We ran r2SCAN+U on Mn2FeCl6 (space group Pnnm) and found that its max. atomic moment is 4.49 μ_B, its μ0M is 0.00 T and its energy change from FM to the most stable non-FM ordering is -31 meV per magnetic atom.
We ran r2SCAN on ZrFe2Ir4Pt (space group I4/mmm) and found that its average volume per atom is 14.5 Å³/atom.
When double perovskite MoCaBa2O6 is calculated with PBE, the average volume per atom is 15.1 Å³/atom. Measurements on MoCaBa2O6 (Fm-3m) find a volume of 14.71 Å³/atom (diffraction).
We ran r2SCAN on Ba2MnSiN5 (space group Cc) and found that its magnetic moment is 0.00 μB/atom.
When Tc3W (space group P6_3/mmc) is calculated with r2SCAN, the magnetic moment is 0.00 μB/atom.
We ran r2SCAN on InZnSc2 (space group Fm-3m) and found that its average volume per atom is 20.5 Å³/atom.
We ran r2SCAN+rVV10 on orthorhombic I (space group Cmce) and found that its magnetic moment is 0.00 μB/atom.
We ran PBE on Ta2SrO6 (space group P-3) and found that its ΔHf is -3.01 eV/atom.
When Cu3AsSe4 (space group Pmn2_1) is calculated with r2SCAN, the ρ is 5.65 g/cc, the energy relative to competing phases is 8 meV/atom, the cohesive energy is 3.27 eV/atom and the DOS at EF is 0.17 per eV per atom. When Cu3AsSe4 (sphalerite) is measured, the density is 5.61 g/cm³ (experimental).
When TiPbGeO5 (space group Aem2) is calculated with r2SCAN, the average volume per atom is 15.9 Å³/atom.
We ran r2SCAN on BaSnS2 (space group P21/c) and found that its ρ is 4.58 g/cc, its energy relative to competing phases is 42 meV/atom and its cohesive energy is 4.27 eV/atom. Experimentally, it has a density of 4.6298 g/cm³ (monoclinic, from X-ray cell).
We ran PBE on YFe4 (space group I4/mmm) and found that its ΔHf is 0.02 eV/atom.
We ran r2SCAN on GaRhY (space group Pnma) and found that its modulus of rigidity is 28 GPa and its E is 79 GPa.
When MnMgSe2 (space group Pmma) is calculated with r2SCAN, the computed minimum direct energy gap is 1.85 eV.
We ran PBEsol+DMFT at 600 K, paramagnetic on TiFe2Zn (space group Fm-3m) (kelvin: 600) and found that its DMFT-calculated electronic gap of the paramagnet is 0.0 eV, its DFT+DMFT mass enhancement factor is 1.9, its linear specific-heat coefficient γ (DMFT, per f.u.) is 44.9 mJ/(mol K²), its max. long-lived local moment mz (DMFT, PM phase) is 0.9 μ_B and its maximum root-mean-square z component of the instantaneous local moment in DMFT is 1.90 μ_B.
When TaLuO4 (space group I4_1/a) is calculated with r2SCAN, the ΔHf is -3.51 eV/atom.
When RbInSnI6 (space group Imma) is calculated with HSE06, the computed E_gap is 1.36 eV.
We ran r2SCAN on CoVTa (space group Cmcm) and found that its ΔHf is -0.17 eV/atom.
When LiPN2 (space group Pna21) is calculated with r2SCAN, the bulk modulus B0 is 142 GPa.
When GaAgSi2P4 (space group Pm) is calculated with HSEsol, the ΔHf is -0.18 eV/atom.
We ran r2SCANh on Ca2H3Br (space group P-3m1) and found that its average volume per atom is 15.0 Å³/atom.
We ran the Bethe-Salpeter equation (on r2SCAN's bands) on AlLiRb2F6 (space group Fm-3m) and found that its BSE-calculated electron–hole binding energy of the lowest-lying spin-singlet exciton is 1.583 eV, its energy separation from S1 to the first bright excitonic state is 296 meV, its total oscillator strength of the first bright excitonic transition is 16.90 per nm³, its first bright exciton's oscillator strength in its most strongly absorbed polarisation is 16.9 per nm³ and its singlet–triplet exchange splitting of the lowest exciton is 272.2 meV.
When KAlS2 (space group P212121) is calculated with an optimally tuned hybrid (PBE-based), the computed optimally tuned hybrid-functional separation between the lowest direct gap and the fundamental gap is 0.00 eV, the optimally tuned short-range exact-exchange fraction is 38.4 % and the Wannier spread Ω of the orbital used for tuning is 2.01 Å².
When FeF3 (space group P4/mbm) is calculated with r2SCAN+U, the ΔHf is -2.63 eV/atom. When FeF3 (trigonal, R-3c) is measured, the formation enthalpy is -1042 kJ/mol, or -2.7 eV/atom.